With PET-MAD-S 1.6 (machine-learned potential), we obtain for tetragonal MgIn2Se4 [I-42m] ((110) biaxial strain, ε = +1.6%) (remark: without LO-TO splitting) an ω_max(Γ) of 278 cm⁻¹.
Calculations on Cu2GaAlO4 [P-3m1] (at 12 GPa) with DFT (PBEsol) (remark: without LO-TO splitting) yield an ω_max(Γ) of 834 cm⁻¹.
Calculations on D019 MoRh3 [P63/mmc] with hybrid DFT (HSE06) (remark: without LO-TO splitting) yield an ω_max(Γ) of 238 cm⁻¹.
With DFT (PBEsol), we obtain for tetragonal SrGaN [P4/nmm] (uniaxial [100] strain of -2%) (remark: without LO-TO splitting) an ω_max(Γ) of 678 cm⁻¹.
Calculations on KReCl6 [R-3] with PET-OMat-S (machine-learned potential) (remark: doubtful: it relaxed to a cell whose proportions differ from the given one's by over 8%; without LO-TO splitting) yield an ω_max(Γ) of 362 cm⁻¹.
Calculations on monoclinic IrAg2Cu3 [P2/m] with SevenNet-l3i5 (machine-learned potential) (remark: without LO-TO splitting) yield an ω_max(Γ) of 215 cm⁻¹.
Calculations on α′-Ag3In [Pm-3m] (ε = +1% along [111], all other strain components zero) with DFT (r2SCAN) (remark: without LO-TO splitting) yield an ω_max(Γ) of 144 cm⁻¹.
Calculations on wurtzite BP [P63mc] ((11-20) biaxial strain, ε = +1.5%) with DFT (LDA) (remark: without LO-TO splitting) yield an ω_max(Γ) of 803 cm⁻¹. When unstrained BP (zinc blende, F-43m) is measured, the highest zone-centre phonon is 794 cm⁻¹ (300 K, Raman scattering).
With PET-OMat-S (machine-learned potential), we obtain for trigonal GaAl2AsBi2 [P3m1] (remark: without LO-TO splitting) an ω_max(Γ) of 334 cm⁻¹.
Calculations on TlZnInI2Br4 [C2] with PET-OMAD-S+D3(BJ) (machine-learned potential) (remark: without LO-TO splitting) yield an ω_max(Γ) of 188 cm⁻¹.
With SevenNet-0+D3(BJ) (machine-learned potential), we obtain for rhombohedral CsNdO2 [R-3m] (under an applied pressure of 4 GPa) (remark: without LO-TO splitting) an ω_max(Γ) of 436 cm⁻¹.
Calculations on 1T-VSe2 [P-3m1] with r2SCAN+D3(BJ) (remark: without LO-TO splitting) yield an ω_max(Γ) of 317 cm⁻¹.
Calculations on MgZnSi [F-43m] (on the lattice of MgZnGa) with DFT (PBEsol) (remark: without LO-TO splitting) yield an ω_max(Γ) of 227 cm⁻¹.
Calculations on tetragonal Ag2CdGeSe4 [I-4] with DFT (PBEsol) (remark: without LO-TO splitting) yield an ω_max(Γ) of 251 cm⁻¹.
With DFT (r2SCAN), we obtain for half-Heusler MgPtSb (remark: without LO-TO splitting) an ω_max(Γ) of 239 cm⁻¹.
Calculations on trigonal PtPd2 [P-3m1] (+3% equibiaxial strain in (0001), other strain components zero) with DFT (PBEsol) (remark: without LO-TO splitting) yield an ω_max(Γ) of 184 cm⁻¹.
Calculations on tetragonal La2ZrInO [P4/mmm] with MACE-MPA-0 (machine-learned potential) (remark: without LO-TO splitting) yield an ω_max(Γ) of 281 cm⁻¹.
Calculations on orthorhombic Hf4CN3 [Pmmm] with HISS (remark: without LO-TO splitting) yield an ω_max(Γ) of 642 cm⁻¹.
With DFT (PBEsol), we obtain for triclinic K4NiP2S8 [P-1] (remark: without LO-TO splitting) an ω_max(Γ) of 583 cm⁻¹.
Calculations on orthorhombic Mn5Cu [Cmmm] with DFT (PBEsol) (remark: doubtful; without LO-TO splitting) yield an ω_max(Γ) of 298 cm⁻¹.
With r2SCAN+D3(BJ), we obtain for trigonal ReMoSSe3 [P3m1] (remark: without LO-TO splitting) an ω_max(Γ) of 431 cm⁻¹.
Calculations on tetragonal Sc2ZnGeN4 [I-4] ((110) biaxial strain, ε = +0.8%) with DFT (PBEsol) (remark: without LO-TO splitting) yield an ω_max(Γ) of 678 cm⁻¹.
Calculations on trigonal AgTlGeBr6 [P312] with BLYP (remark: without LO-TO splitting) yield an ω_max(Γ) of 169 cm⁻¹.
Calculations on Ge4RuP4 [P1] (+1.5% biaxial strain in the (001) plane) with hybrid DFT (HSE06) (remark: without LO-TO splitting) yield an ω_max(Γ) of 421 cm⁻¹.
With DFT (PBEsol), we obtain for tetragonal BaSe2 [I4/mcm] (remark: without LO-TO splitting) an ω_max(Γ) of 257 cm⁻¹.
Calculations on tetragonal Mg2Sc2Ni [I4/mmm] ((001) biaxial strain, ε = +2%) with DFT (r2SCAN) (remark: without LO-TO splitting) yield an ω_max(Γ) of 281 cm⁻¹.
With DFT (PBEsol), we obtain for tetragonal FeGe2 [I4/mcm] (under an applied pressure of 9 GPa) (remark: without LO-TO splitting) an ω_max(Γ) of 345 cm⁻¹.
Calculations on VPd [P4/nmm] with DFT (PBEsol) (remark: without LO-TO splitting) yield an ω_max(Γ) of 255 cm⁻¹.
With DFT (r2SCAN), we obtain for tetragonal RaAuSeF [P4/nmm] ((110) biaxial strain, ε = -0.5%) (remark: without LO-TO splitting) an ω_max(Γ) of 248 cm⁻¹.
Calculations on trigonal Hf2Sn2O [P-3m1] with DFT (PBEsol) (remark: without LO-TO splitting) yield an ω_max(Γ) of 370 cm⁻¹.
Calculations on orthorhombic CsAg2Br3 [Immm] (same cell size and shape as CsAg2Cl3) with SevenNet-0+D3(BJ) (machine-learned potential) (remark: without LO-TO splitting) yield an ω_max(Γ) of 186 cm⁻¹.
Calculations on WIr3 [Pm-3m] with hybrid DFT (HSE06) (remark: without LO-TO splitting) yield an ω_max(Γ) of 172 cm⁻¹.